The H_i⁰ defect in AlNaSi (P4/nmm) (24-atom cell) was studied in WC (remark: doubtful: the average over energy may be far from the value at the Fermi level itself, and can even change the other way), where its density of electronic states g(E) within roughly 0.4 eV on either side of the Fermi level equals 0.171 states/eV per atom.

GaIn2AsSb2(010) surface (Imm2) (13.5 Å film) was studied in DFT-HSE06, where its electron affinity (EA) equals 4.30 eV.

The (11-20) surface of TiMoN2 (P-6m2) (8.5 Å film) was studied in DFT (LDA), where its electron work function equals 4.01 eV.

Within DFT-PBE, a neutral Si interstitial in HfPtSi (F-43m) (24-atom cell) is found to have a largest displacement of a host atom of 0.292 angstrom.

Within BLYP, PtZrSi2(100) surface (Pmn21) (6.1 Å film) is found to have a calculated VBM–CBM gap of 0.00 eV.

Within DFT-PBE, Ti2WNiSi4 (Pm) is found to have a mean atomic volume of 14.3 A^3/atom.

The (110) surface plane of sinoite (Si2N2O) (4.7 Å film) was studied in DFT-PBEsol, where its calculated direct band gap equals 3.582 eV.

Within DFT-PBEsol, zircon-type LuPO4(110) surface (4.8 Å film) is found to have a surface energy γ of 0.99 J/m^2.

Within AM05, the Zr_Ti defect (site 1 of 2) in TiSi2C3 (P3m1) (1 in 8) (remark: doubtful: it includes the strain energy of another functional's geometry) is found to have an energy of substitution of 0.60 eV.

Within SevenNet-l3i5 (machine-learned potential), Hg3CdZn2Te6(010) surface (Cm) (20.1 Å film) is found to have a surface energy γ of 0.09 J/m^2.

A sheet of W4Te3Se5 was studied in Stillinger-Weber (force field) (remark: doubtful: the cell and its end members may not have kept one structure), where its enthalpy of mixing from the two-dimensional end members WTe2 and WSe2 of the same structure type equals 25.92 meV per atom.

Within DFT-PBE, a (110) slab of AlTi (about 8 Å thick ({100} on the underlying cubic axes), with Hg for the outermost Al) is found to have a density of electronic states g(E) within roughly 0.2 eV on either side of the Fermi level of 1.161 states/eV per atom, a spin polarization around the Fermi energy of 0.39 % and a largest local spin magnetic moment μ_spin of 0.289 μ_B.

Li2NbBiO6 (R3) was studied in MACE-MPA-0 (machine-learned potential), where its mean atomic volume equals 12.4 A^3/atom.

Within HSE06@PBE, the Te_Se⁰ defect (site 4 of 4) in Mo4S3Se4Te (Cm) (24-atom cell) is found to have a calculated largest energy gap near the Fermi level of 1.051 eV and a calculated highest occupied to lowest unoccupied eigenvalue gap of 1.051 eV.

ordered GeS0.5Se0.5 (P21/m) was studied in rev-vdW-DF2, where its hole effective mass m_h* harmonically averaged over directions equals 0.473 m_0.

A sheet of Nb2TaMoS4Se4 was studied in PBE+SOC, where its density of electronic states g(E) within roughly 0.4 eV on either side of the Fermi level equals 0.577 states/eV per atom.

Within DFT-PBEsol, wurtzite GaP(11-20) surface (P63mc) (5.7 Å film) is found to have an electron affinity (EA) of 4.64 eV. As measured, GaP (cubic, F-43m) has an electron affinity of 4 eV.

CuInTe2 (C2/m) was studied in DFT-PBE, where its minimum nearest-neighbour distance equals 2.779 angstrom.

The v_I⁰ defect in Hg2AsI (R3m) (28-atom cell) was studied in PBE+SOC, where its density of electronic states g(E) within roughly 0.4 eV on either side of the Fermi level equals 0.193 states/eV per atom.

A neutral Si vacancy in WGeSi (I4mm) (27-atom cell, from the pure elements) was studied in DFT-r2SCAN (remark: doubtful: it includes the strain energy of another functional's geometry), where its energy of formation equals 1.88 eV.

The O_F defect (4-fold site) in ordered Mg0.5Cd0.5F2 (Cmmm) (under +1.5% of biaxial strain in the (010) plane ({110} on the underlying tetragonal axes), 6.25% O) was studied in revPBE+D3(BJ), where its calculated largest energy gap near the Fermi level equals 2.271 eV and its calculated highest occupied to lowest unoccupied eigenvalue gap equals 1.144 eV.

Within DFT-r2SCAN, a (110) slab of NbO (about 8 Å thick, with Sb for the outermost Nb) is found to have a density of electronic states g(E) within roughly 0.2 eV on either side of the Fermi level of 0.310 states/eV per atom.

Within DFT-PBE, α-quartz BeF2(0001) surface (8.8 Å film) is found to have a surface energy γ of 0.77 J/m^2.

The (110) surface of zinc-blende AlP (F-43m) (11.6 Å film) was studied in HSE06@PBE, where its calculated direct band gap equals 2.440 eV. Experiment gives bulk AlP (F-43m) a smallest direct gap of 3.62 eV (experimental value from Madelung's handbook).

The (100) surface of orthorhombic LaScO3 (Pnma) (11.5 Å film) was studied in DFT-PBEsol, where its electron affinity (EA) equals 2.03 eV.

cubic BiNa3 was studied in DFT-r2SCAN, where its calculated VBM–CBM gap equals 0.25 eV. As measured, BiNa3 (monolayer (single triple layer), (001) oriented, P63/mmc) has a band gap of 0.44 eV (monolayer, film, 5 K, scanning tunnelling spectroscopy).

Within DFT-PBEsol, ordered Ta0.5Nb0.5Al3(010) surface (C2/m) (7.7 Å film) is found to have a surface energy γ of 2.20 J/m^2.

The Cu_i⁰ defect in GeSi2 (C2/m) (36-atom cell, Ge-rich) was studied in DFT-PBE (remark: doubtful), where its energy of formation equals 1.49 eV.

Within PBE+D2, a sheet of 3R-MoS2 (R3m) (3 layers) (remark: doubtful) is found to have an ionization energy of 5.17 eV. In the lab, MoS2 (2H monolayer, P63/mmc) shows an ionisation energy of 6.02 eV (monolayer, UPS).

C16 RhZr2 was studied in DFT-r2SCAN, where its density of electronic states g(E) within roughly 0.2 eV on either side of the Fermi level equals 1.291 states/eV per atom.

Within DFT-PBEsol, the Ga_Al⁰ defect (site 1 of 4) in Al4Ga3InN8 (Pm) (32-atom cell) is found to have an average nearest-neighbor outward relaxation at the defect site of 0.042 angstrom and a largest displacement of a host atom of 0.048 angstrom.

Zn substituting for In in Zr2InC MAX phase (P63/mmc) (12.5% Zn) was studied in RPBE, where its density of electronic states g(E) within roughly 0.4 eV on either side of the Fermi level equals 0.392 states/eV per atom.